Simulation summary

We ran r2SCAN, for the best-conducting or the mean polarisation on LuNiGa5 (P4/mmm, #123) and found that its lowest plasmon resonance energy (max-conductivity or avg. polarization) is 14.97 eV.

When LuRhC2 (Amm2) is calculated with r2SCAN, Reuss's bound at 300 K, the r2SCAN Reuss-averaged bulk modulus at 300 K is 145.4 GPa.

When CuCoMn2O6 (P1, #1) is calculated with r2SCAN+U, the net magnetization is 0.20 Bohr magnetons per atom.

We ran r2SCAN meta-GGA on RbWO3F (Cm, #8) and found that its net magnetization is 0.00 Bohr magnetons per atom.

We ran r2SCAN meta-GGA on Sr2MgWO6 (Fm-3m, #225) and found that its computed bandgap is 3.31 eV. In experiments on Sr2MgWO6 (I4/m), the optical gap is 3.6 eV (at room temperature, from the onset of optical absorption).

When ScCr3Se4S2 (P-1) is calculated with r2SCAN meta-GGA, the conduction-band density of states effective mass is 0.30 m₀, the lightest principal electron mass is 0.23 m₀, the effective electron mass m_n* in the direction of largest mass is 2.35 m₀, the splitting between the lowest and next conduction bands at the conduction band minimum is 0.24 eV, the density of states effective mass of holes m_dh is 0.71 m₀ and the m_h* along the lightest direction is 0.32 m₀.

When (HF)3(NF3) (R-3, #148) is calculated with r2SCAN+D3, the density is 1.91 g/cm3 and the energy above the lowest-energy combination of other phases is 16 meV atom⁻¹.

We ran r2SCAN meta-GGA on NaScMo2O8 (P-3m1, #164) and found that its average volume per atom is 15.5 Å³ per atom.

We ran r2SCAN meta-GGA on Na2Ba2UO2S4 (P-1, #2) and found that its density is 4.63 g/cm3, its energy above the lowest-energy combination of other phases is -31 meV atom⁻¹ and its cohesive energy of the solid is 4.98 eV atom⁻¹.

When TaNiH3 (Cmcm, #63) is calculated with r2SCAN meta-GGA, the formation energy per atom is -0.11 eV atom⁻¹.

When Sr2Hg2I (P63/mmc) is calculated with phonons alone in PBEsol, at 300 K, the electron mean free path at 300 K is 4.7 nm.

We ran r2SCAN meta-GGA on Cd6Ti6TeO20 (P1, #1) and found that its density is 5.96 g/cm3, its energy above the lowest-energy combination of other phases is 67 meV atom⁻¹ and its cohesive energy of the solid is 5.19 eV atom⁻¹.